{"formula": "Cu2ClBr", "sg": "P3m1, No. 156", "case": "biaxial ε∥ = -0.8%, (0001) plane", "xc": "GFN1-xTB (tight binding)", "volume [Å³/atom]": 22.4}
{"formula": "ZrSn2GeSi2N8", "sg": "Pm", "case": "-1.5% uniaxial strain along [001]", "xc": "MACE-MPA-0 (machine-learned potential)", "volume [Å³/atom]": 14.1}
{"formula": "MgZn2O3", "sg": "Cmc21, No. 36", "case": "Cmc21 site ordering, fraction of unlike pairs = 33%", "xc": "PBE", "volume [Å³/atom]": 12.3}
{"formula": "Ca5Cr2Sb6", "sg": "Pbam", "xc": "PBE", "volume [Å³/atom]": 29.3}
{"formula": "Ba2SrTi3O9", "sg": "P4/mmm, No. 123", "case": "uniaxial strain ε = -0.5% along [001]", "xc": "rigid-ion Morse (force field)", "volume [Å³/atom]": 12.6}
{"formula": "cubic BaTiO3", "case": "biaxial ε∥ = -1.2%, (001) plane", "xc": "PBE", "volume [Å³/atom]": 12.9, "lab value": "unstrained BaTiO3 (Pm-3m): volume 13.14 Å³/atom (298 K, diffraction)"}
{"formula": "AlTaO4", "sg": "P1, No. 1", "case": "Cm site ordering, fraction of unlike pairs = 62%", "xc": "PBE", "volume [Å³/atom]": 12.8, "lab value": "AlTaO4 (C2/m): volume 11.73 Å³/atom (diffraction)"}
{"formula": "Sr2TiNbO6", "sg": "P4/mmm", "case": "-1% biaxial strain in the (001) plane", "xc": "PBE", "volume [Å³/atom]": 12.7}
{"formula": "rhombohedral CrCl3", "xc": "r2SCAN+rVV10", "volume [Å³/atom]": 22.1, "lab value": "CrCl3 (P3212): volume 22.60 Å³/atom (diffraction)"}
{"formula": "In6N5Sb", "sg": "Cm", "xc": "r²SCAN", "volume [Å³/atom]": 18.1}
{"formula": "LaYAl2O6", "sg": "Imm2", "xc": "PBEsol", "volume [Å³/atom]": 10.5}
{"formula": "ZnHgS2", "sg": "P3m1", "xc": "MACE-MPA-0 (machine-learned potential)", "volume [Å³/atom]": 23.4}